At the rev-vdW-DF2 level, TaWP2I2 (P-6m2) shows a volume per atom of 21 Å³/atom.

At the GGA-PBEsol level, Sn$_{2}$Pb$_{2}$Se$_{3}$Te (P4/mmm, tetragonal) shows a volume per atom of 29 Å³/atom.

At the GGA-PBEsol level, TiOHCl (Pmm2, orthorhombic) shows a volume per atom of 12 Å³/atom.

At the Tersoff (force field) level, GeSi5 (P3m1) (at 1 GPa) shows a volume per atom of 20 Å³/atom.

According to GFN1-xTB (tight binding), GaP (gallium monophosphide) (P$\bar{6}$m2, hexagonal) has a volume per atom of 19 Å³/atom. Experimentally, GaP (F-43m) has a volume of 20.24 Å³/atom (diffraction).

According to SevenNet-l3i5+D3(BJ) (machine-learned potential), MoW3S8 (R3m) (-0.75% biaxial strain in the (0001) plane) has a volume per atom of 17 Å³/atom.

According to DFT-LDA, CuS (Pmmn) has a volume per atom of 15 Å³/atom. Experimentally, CuS (P63/mmc) has a volume of 17.01 Å³/atom (diffraction).

At the RPBE level, HgMg$_{2}$S$_{3}$ (P6$_{3}$mc, hexagonal) shows a volume per atom of 25 Å³/atom.

At the PET-MAD-S 1.6 (machine-learned potential) level, In2AlAs2Sb (Imm2) shows a volume per atom of 29 Å³/atom.

At the PW91 level, WGa$_{3}$ (I4/mmm, tetragonal) shows a volume per atom of 16 Å³/atom.

At the GGA-PBE level, body-centered cubic wolfram shows a volume per atom of 16 Å³/atom. Measurements on it find a volume of 15.85 Å³/atom (diffraction).

According to PET-MAD-S 1.6 (machine-learned potential), AgBiO$_{2}$ (R$\bar{3}$m, rhombohedral) has a volume per atom of 15 Å³/atom.

At the rev-vdW-DF2 level, CdHgSe$_{2}$ (P3m1, trigonal) shows a volume per atom of 30 Å³/atom.

According to SCAN, MgTi2O4 (Fd-3m) (at 2.5 GPa) has a volume per atom of 11 Å³/atom.

At the r²SCAN level, Pb$_{3}$HfNb$_{2}$O$_{9}$ (Cmmm, orthorhombic) shows a volume per atom of 14 Å³/atom.

At the PET-OMAD-S (machine-learned potential) level, CuBiOTe (P4/nmm, tetragonal) (-1.5% uniaxial strain along [001]) shows a volume per atom of 19 Å³/atom.

According to SevenNet-l3i5 (machine-learned potential), Ba$_{2}$HfTiSe$_{6}$ (P$\bar{3}$m1, trigonal) has a volume per atom of 28 Å³/atom.

At the GGA-PBEsol level, NiCuAl$_{5}$ (Cm, monoclinic) shows a volume per atom of 14 Å³/atom.

At the r²SCAN level, TiHfGe$_{2}$ (Cmmm, orthorhombic) (at 5 GPa) shows a volume per atom of 17 Å³/atom.

According to SevenNet-l3i5 (machine-learned potential), TiMoCN (P3m1, trigonal) (-1% uniaxial strain along [0001]) has a volume per atom of 10 Å³/atom.

According to DFT-LDA, δ-molybdenum mononitride (P6$_{3}$mc, hexagonal) (-2% biaxial strain in the (0001) plane) has a volume per atom of 9 Å³/atom. In experiments on unstrained MoN (P63mc), the volume is 10.01 Å³/atom (diffraction).

According to SevenNet-0 (machine-learned potential), TiPtSi (F$\bar{4}$3m, cubic) (at 16 GPa) has a volume per atom of 16 Å³/atom.

At the GGA-PBEsol level, ilmenite-type magnesium metastannate shows a volume per atom of 11 Å³/atom.

At the r2SCAN+rVV10 level, CdI2-type titanium(IV) telluride shows a volume per atom of 27 Å³/atom. Experimentally, it has a volume of 26.76 Å³/atom (diffraction).